CsKH2Cl4 in I422, on the lattice of CsKH2Br4 / r²SCAN (remark: doubtful) / orientationally averaged effective hole mass (harmonic average) 2.129 mₑ
In4NAsBi2 in P3m1 / PET-OMat-S (machine-learned potential) / elastic stiffness c11 35.75 GPa / elastic stiffness c12 36.06 GPa / elastic stiffness c13 30.45 GPa / elastic stiffness c33 72.15 GPa / elastic stiffness c44 8.79 GPa
Mg3YLu2Rh2Au in Amm2 / PET-OMat-S (machine-learned potential) / modulus of rigidity (Hill average) 26.57 GPa / polycrystalline Young's modulus (Hill) 71.58 GPa / Poisson's ratio (Hill) 0.347 / longitudinal acoustic velocity (polycrystalline average) 3.744 km/s / aggregate shear-wave velocity V_S 1.813 km/s / θ_D from elastic constants 220.3 K
monoclinic ordered Sn0.5Si0.5O2 in Cc, shear strain of +4.5% between the [001] and [010] directions / GLLB-SC / theoretical VBM–CBM gap 6.08 eV
tetragonal Cs2NbO3F in I4mm / LAK / ΔH_f -2.85 eV per atom
Y6As2SbBi3 in C2/m, -1.5% uniaxial strain along [100] / r²SCAN / cell volume per atom 28.6 Å³/atom
tetragonal bismuth oxybromide, (001)-plane biaxial strain: -4.5% / MN15 / theoretical VBM–CBM gap 5.15 eV [measured: unstrained BiOBr (P4/nmm): band gap 2.92 eV (experimental value quoted from Springer Materials)]
monoclinic Mg2Ni2Si3 in C2/m, uniaxial [100] strain of +2% / PBEsol / cell volume per atom 14.1 Å³/atom